DFT results

formula & space group & system & functional & result & measured \\
\hline
reidite (O$_{4}$SiZr) & - & biaxial ε$_{∥}$ = -0.5%, (001) plane & HSE06@PBE & calculated E$_{g}$ 6.3 eV & unstrained O4SiZr (I41/amd): band gap = 7.1 eV (estimate from synchrotron-excited luminescence spectra) \\
HfSe$_{3}$Sr & Pm$\bar{3}$m, cubic & - & DFT-PBEsol & atomic volume 27 Å3/atom & - \\
La$_{2}$MoN$_{4}$Ti & P$\bar{6}$m2, hexagonal & - & LAK & formation energy per atom -1.0 eV per atom & - \\
PbSb2O6-type O$_{6}$Sb$_{2}$Sr & - & biaxial ε$_{∥}$ = +1.5%, (0001) plane & DFT-PBE & unit-cell parameter a 5.434 Å; lattice constant c 5.389 Å; mass per unit volume 5.147 g/cc; average distance from each atom to its closest neighbor 2.097 Å; shortest Sr nearest-neighbour distance 2.595 Å; longest Sr bond length in the first coordination shell 2.595 Å & unstrained O6Sb2Sr (P-31m): a = 5.272, c = 5.366 Å (294 K, diffraction) \\